{"formula": "perovskite-phase YAlO₃", "case": "space group Pnma, zero stress, pseudocubic axes with a ≤ b ≤ c", "xc": "r²SCAN+rVV10", "length of lattice vector a [angstrom]": 3.681, "length of lattice vector b [angstrom]": 3.705, "length of lattice vector c [angstrom]": 3.705, "formula-unit volume [Å3]": 50.53}
{"formula": "defective SrTiO₃ in the perovskite structure with 1 O vacancy and 1 Ti-site Zn per 8 f.u.", "case": "most stable of the arrangements considered, mechanically free, symmetry Pm, pseudocubic a, b, c from shortest to longest", "xc": "DFT-LDA", "remark": "not checked against measurements", "length of lattice vector a [angstrom]": 3.842, "length of lattice vector b [angstrom]": 3.852, "length of lattice vector c [angstrom]": 3.876, "formula-unit volume [Å3]": 57.37, "average inter-octahedral bond angle at the shared anions [deg]": 170.4, "maximum absolute deviation of the lattice angles α, β, γ from 90° [deg]": 0.1}
{"formula": "Pt₂Si₃", "sg": "P6₃/mmc, No. 194", "xc": "DFT (r2SCAN)", "length of lattice vector a [angstrom]": 3.909, "length of lattice vector c [angstrom]": 12.022, "experimental value": "Pt2Si3 (P63/mmc): a = 3.841, c = 11.924 Å (film, X-ray diffraction)"}
{"formula": "HfO₂:Sr (Pca2₁, 3.12% cation-site substitution, 1.56% of O sites vacant for charge balance)", "case": "(111) epitaxial film, 0% biaxial strain, alloy modeled by one Hf₃₁SrO₆₃ SQS", "xc": "DFT-LDA", "remark": "not checked against measurements", "unit-cell dimension a [angstrom]": 5.193, "unit-cell dimension along the b axis [angstrom]": 4.983, "unit-cell dimension along the c axis [angstrom]": 5.019}
{"formula": "perovskite KTaO3", "case": "stress-free, space group Pm-3m, pseudocubic axes a ≤ b ≤ c", "xc": "DFT (PBEsol)", "length of lattice vector a [angstrom]": 3.987, "length of lattice vector b [angstrom]": 3.987, "length of lattice vector c [angstrom]": 3.987, "formula-unit volume [Å3]": 63.36}
{"formula": "Pt", "sg": "Fm3̄m, No. 225", "xc": "DFT (r2SCAN)", "remark": "a lower, probably false magnetic state was set aside", "length of lattice vector a [angstrom]": 3.940, "experimental value": "a = 3.92 Å (cubic)"}
{"formula": "TaTe₄", "sg": "P4/mcc, No. 124", "xc": "DFT (r2SCAN)", "remark": "without dispersion, so weakly bound layers or chains may lie too far apart", "length of lattice vector a [angstrom]": 6.618, "length of lattice vector c [angstrom]": 6.925, "experimental value": "a = 6.51, c = 6.81 Å (powder X-ray diffraction)"}
{"formula": "polar orthorhombic (Pca21) Hf0.5Zr0.5O2 with Eu on 6.25% of the cation sites and compensating vacancies on 1.56% of the O sites", "case": "stress-free, one quasi-random Hf15Zr15Eu2O63 cell", "xc": "r²SCAN+rVV10", "remark": "not checked against measurements", "unit-cell dimension a [angstrom]": 5.271, "unit-cell dimension along the b axis [angstrom]": 5.059, "unit-cell dimension along the c axis [angstrom]": 5.096}
{"formula": "rock salt Zn0.67Mg0.33O with Sn on 2.08% of the cation sites and compensating vacancies on 2.08% of the cation sites", "case": "stress-free, one quasi-random Zn30Mg16SnO48 cell", "xc": "DFT (r2SCAN)", "remark": "not checked against measurements", "unit-cell dimension a [angstrom]": 4.254}
{"formula": "anatase TiO2 with 1 La for Ti and 1 Ta for Ti in 16 formula units", "case": "lowest arrangement found, stress-free, space group C2, the ideal anatase cell's axes a ≤ b", "xc": "DFT (PBEsol)", "remark": "not checked against measurements", "length of lattice vector a [angstrom]": 3.792, "length of lattice vector b [angstrom]": 3.792, "length of lattice vector c [angstrom]": 10.040, "formula-unit volume [Å3]": 36.10, "maximum absolute deviation of the lattice angles α, β, γ from 90° [deg]": 0.2}
{"formula": "Al-substituted rutile TiO₂ (16-f.u. supercell, 2 Al_Ti, 1 oxygen vacancy)", "case": "lowest arrangement found, (001) film at -2% biaxial strain, space group Fmm2, the ideal rutile cell's axes a ≤ b", "xc": "DFT-LDA", "remark": "not checked against measurements; the rutile cell can't hold a distortion that may lower it", "length of lattice vector a [angstrom]": 4.446, "length of lattice vector b [angstrom]": 4.446, "length of lattice vector c [angstrom]": 2.954, "formula-unit volume [Å3]": 29.18, "maximum absolute deviation of the lattice angles α, β, γ from 90° [deg]": 1.1}
{"formula": "wurtzite AlN co-doped with Sr (8.33% of cation sites) and Hf (8.33% of cation sites)", "case": "no applied stress, one SQS realization with cell contents Al₄₀Sr₄Hf₄N₄₈", "xc": "r²SCAN+rVV10", "remark": "not checked against measurements", "unit-cell dimension a [angstrom]": 3.215, "unit-cell dimension along the c axis [angstrom]": 5.089}